Simulation summary

Crystal & Space group & Case & Functional & Result & expt. \\
\hline
hexagonal lanthanum oxysulfide & - & pH: 7 & a Pourbaix diagram (r2SCAN, with tabulated energies of ions and oxides) & Pourbaix decomposition energy at pH 7 and 1.23 V 1.91 eV per atom; fraction of atoms, not counting oxygen and hydrogen, that pass into solution or the gas phase at pH 7 and a potential of 1.23 V 100 %; volume ratio of oxygen-containing solid products to the parent phase at pH 7 and 1.23 V 0.0 & - \\
(110)-oriented cubic perovskite potassium bismuthate surface & - & - & r2SCAN+rVV10 & vacuum work function 7.00 eV & - \\
CuAu-ordered silver indium sulfide & - & - & r2SCAN+rVV10 & modulus of rigidity (G) 14 GPa; Young's modulus 39 GPa & - \\
monoclinic cadmium tetraphosphide & P2$_1$/c, no. 14 & - & GGA-PBEsol & weighted surface energy of the Wulff shape 0.60 J/m^2; surface area fraction of the dominant form on the equilibrium crystal shape 25 %; equilibrium crystal shape (ECS) flatness 1.42; equilibrium crystal shape (ECS) elongation 1.03; sphericity of the Wulff shape 0.93; formation energy ΔE$_f$ for a 5 nm crystallite 0.014 eV per atom & - \\
triclinic Sr$_{20}$Ta$_8$O$_{39}$ & P1, no. 1 & - & r²SCAN & calculated E$_g$ 0.00 eV & - \\
cubic Nb$_6$FeAl & Pm$\bar{3}$, no. 200 & - & r²SCAN & incompressibility 170 GPa & - \\
stannite copper cadmium tin sulfide & - & - & r2SCAN+rVV10 & incompressibility 75 GPa & - \\
cubic HfPtZn$_2$ & F$\bar{4}$3m, no. 216 & - & r²SCAN & modulus of rigidity (G) 24 GPa; Young's modulus 67 GPa & - \\
(010)-oriented triclinic Pd$_{13}$Te$_2$ surface & P$\bar{1}$, no. 2 & - & RPBE & energy of hydrogen adsorption with the revised Perdew–Burke–Ernzerhof (RPBE) functional -0.45 eV; OH adsorption energy using the revised PBE functional of Hammer, Hansen and Nørskov 0.64 eV; H adsorption energy minus OH adsorption energy (RPBE) -1.09 eV & - \\
orthorhombic HfAs & Cmcm, no. 63 & - & r²SCAN & mean atomic volume 19.3 Å³ per atom & - \\
(20$\bar{1}$)-oriented monoclinic Ti$_8$C$_4$O$_3$ surface & C2/m, no. 12 & - & r²SCAN & r2SCAN energy change on adsorption of NH$_3$ without dissociation -0.86 eV & - \\
orthorhombic Cu$_2$SiSe$_2$S & Cmc2$_1$, no. 36 & - & r2SCAN+rVV10 & density ρ 4.97 g cm⁻³; E$_{hull}$ (compound itself excluded from the hull) 30 meV per atom; cohesion energy 3.99 eV per atom & - \\
monoclinic Y$_2$Co$_3$Ru$_3$B$_4$ & P2/m, no. 10 & - & r²SCAN & largest atom-resolved magnetic moment 1.17 μB; magnetic polarization J 0.08 T; magnitude of the spin polarisation of the Fermi-level density of states 7 %; energetic preference for ferromagnetism over the lowest-lying alternative ordering -6 meV per magnetic atom & - \\
monoclinic vanadium tetraphosphide & C2/c, no. 15 & - & r²SCAN & E$_{form}$ -0.45 eV per atom & - \\
tetragonal YBiV$_2$O$_8$ & I$\bar{4}$m2, no. 119 & - & HSE & calculated E$_g$ 4.18 eV & Bi0.5Y0.5VO4 (alloy, I41/amd): band gap 2.7 eV (diffuse reflectance onset) \\
tetragonal zinc orthotitanate & P4$_3$22, no. 95 & - & r²SCAN & mean atomic volume 10.8 Å³ per atom & volume 10.81 Å³/atom (diffraction) \\